1. stibioclaudetite (SbAsO3): MACE-MPA-0+D3(BJ) (machine-learned potential) volume 16.5 Å³/atom [experiment: volume 16.22 Å³/atom (diffraction)]
2. ZnHgSeTe (#160): PET-MAD-S 1.6 (machine-learned potential) volume 29.0 Å³/atom
3. CoNi4AlSi4 (Cmmm): PBEsol volume 11.0 Å³/atom
4. Ta3WV2C6 (#174): PET-OMAD-S (machine-learned potential) volume 10.9 Å³/atom
5. Hg2P3Cl (#15): PET-OMat-S+D3(BJ) (machine-learned potential) volume 21.8 Å³/atom
6. zinc-blende gallium monoarsenide: RPBE volume 24.7 Å³/atom [experiment: volume 22.59 Å³/atom (diffraction)]
7. C (Fd-3m): PBEsol volume 5.6 Å³/atom [experiment: volume 5.67 Å³/atom (283 K, diffraction)]
8. copper (#225): PBE volume 12.1 Å³/atom [experiment: volume 11.81 Å³/atom (diffraction)]
9. W (Im-3m): r²SCAN volume 15.7 Å³/atom [experiment: volume 15.85 Å³/atom (diffraction)]
10. PbSn3Te4 (#221): MACE-MPA-0 (machine-learned potential) volume 33.4 Å³/atom
11. V2NbTaO10 (#6): PBEsol (remark: doubtful: it relaxed to a cell whose proportions differ from the given one's by over 8%) volume 15.6 Å³/atom
12. Y2ScGaN4 (R3m): PBEsol volume 12.3 Å³/atom
13. HfMoSi (Pnma): PBE volume 16.6 Å³/atom
14. TiZr2HfSe8 (#10): optB88-vdW volume 24.9 Å³/atom
15. Ni2Pd2RuPtSi3 (#38): MACE-MPA-0 (machine-learned potential) volume 13.2 Å³/atom
16. Zn2CdMgO4 (#38): r²SCAN+rVV10 volume 13.3 Å³/atom
17. In4Sb3N (P-43m): MACE-MPA-0 (machine-learned potential) volume 29.7 Å³/atom
18. K4PtNi (R-3m): PET-OMat-S (machine-learned potential) volume 38.4 Å³/atom
19. L10 PdPt (P4/mmm): MACE-MPA-0 (machine-learned potential) volume 15.4 Å³/atom
20. SiO2 (I-4): Tersoff (force field) volume 16.7 Å³/atom [experiment: SiO2 (P3221): volume 12.55 Å³/atom (diffraction)]
21. Cs3Bi2Br9 (P-3m1): SevenNet-l3i5 (machine-learned potential) volume 42.4 Å³/atom [experiment: volume 38.79 Å³/atom (diffraction)]
22. Bi5Sb3Te3Se3 (#8): PBE volume 33.1 Å³/atom
23. rock-salt baria (#225): SevenNet-0 (machine-learned potential) volume 22.0 Å³/atom
24. ZrSSe (#160): LDA volume 22.1 Å³/atom